Simulation summary

Task: estimate the PBEsol result for Sr substituting for Y (site 3 of 3) in MgY3Ag4 (P4/mmm) (1 in 12).
Answer: ΔE_sub 0.51 eV

Task: estimate the r²SCAN+rVV10 result for nickel bromide (NiBr2) (P2_1/c).
Answer: V/N 23.5 Å³ per atom
Measurements on NiBr2 (R-3m) find a volume of 24.21 Å³/atom (diffraction).

Task: estimate the HSE06 result for Mo_{V} in NbVCu2Ge4 (P4mm) (1-in-4 replacement).
Answer: DOS within ~0.4 eV of E_F 0.164 states/eV per atom

Task: estimate the PBEsol result for a (0 1 0) slab of Na2CrF4 (P2_1/c) (film thickness 18.7 Å).
Answer: maximum atom-resolved spin moment 3.165 Bohr magnetons

Task: estimate the r2SCAN result for Ni_{Li} in LiCaSb (Pnma) (1-in-8 replacement).
Answer: maximum atom-resolved spin moment 0.799 Bohr magnetons

Q: What does PBEsol0 give for P_{Se} (site 1 of 3) in K2GeSe3 (P-1) (1-in-18 replacement)?
A: The computed largest spacing between adjacent energy levels near the Fermi level is 2.003 eV, the computed gap between the highest occupied and lowest unoccupied levels is 2.003 eV, the net spin magnetisation per cell is 1 Bohr magnetons and the maximum atom-resolved spin moment is 0.419 Bohr magnetons.

Task: estimate the PBEsol result for Cd_{Bi} in Zn2BiVO6 (P-1) (1-in-4 replacement).
Answer: ΔE_sub 2.50 eV

Q: What does HSE06 give for N_{O} in CdGeTeO6 (P312) (1-in-18 replacement)?
A: The computed largest spacing between adjacent energy levels near the Fermi level is 2.810 eV, the computed gap between the highest occupied and lowest unoccupied levels is 2.810 eV, the net spin magnetisation per cell is 1 Bohr magnetons and the maximum atom-resolved spin moment is 0.626 Bohr magnetons.